{"compound": "ThC", "space_group": "P63/mmc", "experiment": "ThC (Fm-3m): bulk modulus 147 GPa (for a composition of about ThC₀.₉₅, at 300 K, by x-ray diffraction under pressure, on a powder)", "method": "r2SCAN", "compression modulus [GPa]": 138}
{"compound": "GaInGe2Te", "space_group": "C2221", "method": "r2SCAN+rVV10", "compression modulus [GPa]": 53}
{"compound": "Zn3Be3P4", "space_group": "Pm", "method": "r2SCAN", "compression modulus [GPa]": 82}
{"compound": "Fe4Mn3CrTi3Zr", "space_group": "Cm", "method": "r2SCAN", "compression modulus [GPa]": 108}